Computed values

[DFT-PBEsol] triclinic Sr₇Ca₃ [#2], (100) facet, 11.1 Å film (remark: doubtful): mean density of states in a window of roughly ±0.2 eV centred on EF = 1.375 states/eV per atom
[hybrid DFT (HSE06)] stannite Cu₂CdSnTe₄ (remark: doubtful: the k-mesh, or the interpolation on it, may be too coarse): cell parameter a = 6.310 Å, c-axis length = 12.29 Å; vs experiment: a = 6.196 Å (tetragonal)
[DFT-PBEsol] cubic HfZrRuRh [#216] (remark: without LO-TO splitting): highest Γ-point phonon frequency = 199 1/cm
[rVV10] Mn2Ga2Se5 [P-3m1], sheet, 1 layer (remark: not the ground state): mean density of states in a window of roughly ±0.2 eV centred on EF = 0.280 states/eV per atom, largest local spin magnetic moment μ_spin = 4.260 Bohr magnetons
[DFT-PBEsol] monoclinic WMo₃C₂ [#3], neutral Oᵢ defect, 24-atom cell, from the pure elements: E_f = -0.11 eV
[DFT (r2SCAN)] VPd12 [Im-3], Au substituting for Pd, 1 in 24: mean density of states in a window of roughly ±0.4 eV centred on EF = 1.167 states/eV per atom
[BEEF-vdW] rhombohedral CoCu₆ [#166], (101̄1) facet, 10.8 Å film: net magnetic moment μ = 0.23 Bohr magnetons per atom
[r²SCAN+D3(BJ)] monoclinic Bi₃SbS₂Se₂Te₂ [#8]: V/N = 29.6 Å³/atom
[hybrid DFT (HSE06)] monoclinic Rb₂CaZn₂Se₃S [#8]: electron effective mass = 0.25 m_e
[DFT (r2SCAN)] tetragonal Zr₄AgZn [#123], (101) facet, 9.4 Å film: E_surf = 1.89 J/m2
[DFT-PBEsol] monoclinic LuZn₁₂ [#12], Ga(Zn) defect (10-fold site), 1 in 24: mean density of states in a window of roughly ±0.4 eV centred on EF = 0.210 states/eV per atom
[optB86b-vdW] Y3IrPd2Al3 [P31m], neutral Al-on-Y antisite, 27-atom cell, from the pure elements (remark: doubtful: it includes the strain energy of another functional's geometry): E_f = 1.12 eV
[DFT (r2SCAN)] BaSe2S [P-421m], (100) surface, 3.5 Å film: IP = 4.40 eV
[DFT-PBEsol] monoclinic Ge₄Si [#8], Sn(Si) defect (site 2 of 2), 1 in 6: calculated largest Eg near the Fermi energy = 0.252 eV, calculated energy gap between occupied and unoccupied states = 0.252 eV; vs experiment: undoped Ge0.8Si0.2 (diamond, random alloy, Fd-3m): band gap 0.85 eV (300 K)
[r²SCAN+D3(BJ)] In3Al2P5 [Cm], neutral Al-on-In antisite (site 2 of 3), 30-atom cell, from the pure elements: E_f = -0.66 eV
[SOGGA11] trigonal Pd₂AuTe₆ [#162], neutral Hᵢ defect, 27-atom cell (remark: doubtful: the cells may differ in a second way, such as a distortion that only some of them made, so their differences needn't come from the stated change): mean density of states in a window of roughly ±0.4 eV centred on EF = 0.501 states/eV per atom
[DFT-PBEsol] BaSrMg2Co2Ga4 [P4/mmm]: V/N = 20.6 Å³/atom
[DFT (r2SCAN)] tetragonal Sr₂Au₄ZnAl₃ [#115], Ag(Au) defect (site 2 of 3), 5% Ag: mean density of states in a window of roughly ±0.4 eV centred on EF = 0.461 states/eV per atom
[DFT (LDA)] monoclinic FeAs₄ [#12], (110) facet, 10.5 Å film: mean density of states in a window of roughly ±0.2 eV centred on EF = 0.499 states/eV per atom
[PBEsol+SOC] rhombohedral HgZn₄S₂Te₃ [#160], neutral Te(Hg) defect, 40-atom cell (remark: doubtful: the moment doesn't fit the electron count, so bands are partly filled on this k-mesh): total magnetic moment per cell = 1.895 Bohr magnetons, largest local spin magnetic moment μ_spin = 0.414 Bohr magnetons, maximum absolute local orbital moment = 0.073 Bohr magnetons
[PBEsol+D3(BJ)] hexagonal InGaS₂ [#186], nanosheet, 2 layers: calculated VBM–CBM gap = 1.38 eV
[DFT (r2SCAN)] LaNiAs2 [P4/nmm], (100) surface, 4.0 Å film: electron work function = 4.28 eV
[DFT (r2SCAN)] cubic Mg₃ZrIr₄ [#229], neutral Vac(Zr) defect, 32-atom cell, from the pure elements: E_f = 5.70 eV
[DFT-PBEsol] VCuAl, slab model of the (001) surface, about 8 Å thick, with Mn for the outermost Cu: electron work function = 3.86 eV
[DFT-PBEsol] Sc3TeSe [P21/m], (010) surface, 7.8 Å film: mean density of states in a window of roughly ±0.2 eV centred on EF = 1.159 states/eV per atom
[DFT-PBEsol] TiTa₂Ge₆, slab model of the (001) surface, about 14 Å thick ({0001} on the underlying hexagonal axes), with Mo for the outermost Ta: electron work function = 4.52 eV
[r²SCAN+D3(BJ)-ATM] tetragonal Sr₂Pt₄Si₃ [#119], (100) facet, 8.3 Å film (remark: doubtful: it includes the strain energy of another functional's geometry): E_surf = 1.32 J/m2
[PBEsol+D3(BJ)] monoclinic In₂TeSe [#8], nanosheet, 4 layers: calculated Eg^dir = 1.047 eV
[DFT-PBEsol] tetragonal SnGe₂ [#141], (101) facet, 8.2 Å film, hydrogen-capped: surface energy γ relative to the bulk crystal and gas-phase H₂ = 0.367 J/m2
[r²SCAN+D3(BJ)] triclinic CsGeBrI₂ [#1]: calculated largest Eg near the Fermi energy = 0.965 eV, calculated energy gap between occupied and unoccupied states = 0.965 eV
[DFT-PBEsol] tetragonal Ca₄MgAg [#123]: mean density of states in a window of roughly ±0.4 eV centred on EF = 0.903 states/eV per atom
[WC] V3Ru4Zn [R-3m]: mean density of states in a window of roughly ±0.2 eV centred on EF = 0.622 states/eV per atom